Simulation summary

[r2SCAN] W8CuSi15 (P4mm): volume per atom = 13.4 A^3/atom
[r2SCAN+rVV10] HgSb2O6 (P-31m): volume per atom = 13.1 A^3/atom
[r2SCAN] LaRhAs (I41md, #109): volume per atom = 22.0 A^3/atom; vs experimental value: volume = 21.84 Å³/atom (diffraction)
[r2SCAN] Mg24HgZn7O32 (P-42m, #111): volume per atom = 9.6 A^3/atom
[r2SCAN] RaHfSe3 (C2/m, #12): volume per atom = 29.8 A^3/atom
[r2SCAN+rVV10] In2GaAlP4 (P2221, #17): volume per atom = 22.7 A^3/atom
[r2SCAN] Na6SiO4(O2)2 (P21/m, #11): volume per atom = 13.6 A^3/atom
[r2SCAN] TiMnCo (Cmcm, #63): volume per atom = 13.6 A^3/atom
[r2SCAN] TaSbO4 (Pnna, #52): volume per atom = 13.7 A^3/atom; vs experimental value: volume = 13.37 Å³/atom (diffraction)
[r2SCAN] Ga2Ti4N3 (P-3m1, #164): volume per atom = 11.9 A^3/atom
[r2SCAN] Nb4InB6S2 (P-6m2, #187): volume per atom = 12.6 A^3/atom
[HSE06] K6NaLiSi8 (P213, #198): volume per atom = 30.4 A^3/atom
[r2SCAN] Lu3Ga2Al3O12 garnet: volume per atom = 10.9 A^3/atom
[r2SCAN] BaBeNH3 (Pnma): volume per atom = 12.2 A^3/atom
[PBE0] Sr2HfZrO6 (R-3, #148): volume per atom = 13.8 A^3/atom
[r2SCAN] CoPt4Ga2 (Ibam, #72): volume per atom = 14.8 A^3/atom
[r2SCAN+rVV10] CsY18N18 (P4/mmm, #123): volume per atom = 16.9 A^3/atom
[r2SCAN+rVV10] KSrRu3As3 (P4/nmm): volume per atom = 20.7 A^3/atom
[r2SCAN] SrLaGaO4 (Cmcm): volume per atom = 13.3 A^3/atom
[r2SCAN] Er2Zr3Sn4 (P21/c): volume per atom = 24.4 A^3/atom
[r2SCAN] HfRu2Si2 (I4/mmm, #139): volume per atom = 15.3 A^3/atom
[r2SCAN+rVV10] BN2S2OF7 (P21/m, #11): volume per atom = 12.8 A^3/atom
[r2SCAN] CsLa3Ni8Ge8 (P2/c, #13): volume per atom = 19.1 A^3/atom
[r2SCAN] Cu4O3 (I41/amd, #141): volume per atom = 11.8 A^3/atom; vs experimental value: volume = 12.09 Å³/atom (diffraction)
[r2SCAN] minrecordite CaZn(CO3)2: volume per atom = 10.7 A^3/atom
[r2SCAN+rVV10] Y2HfS5 (Pnma): volume per atom = 20.0 A^3/atom; vs experimental value: volume = 19.96 Å³/atom (diffraction)
[r2SCAN+rVV10] CaMg3CdTe5 (P21): volume per atom = 35.5 A^3/atom
[r2SCAN+rVV10] AgMgPS4 (I-4, #82): volume per atom = 21.0 A^3/atom
[r2SCAN] ScHf6TaGe16 (Cmm2, #35): volume per atom = 17.6 A^3/atom
[r2SCAN+rVV10] Cs5Ba4Nb4O16 (Cmmm, #65): volume per atom = 19.6 A^3/atom
[r2SCAN] Os2TaSi (Fm-3m, #225): volume per atom = 14.5 A^3/atom
[r2SCAN+rVV10] FeSiTe3 (R-3, #148): volume per atom = 27.9 A^3/atom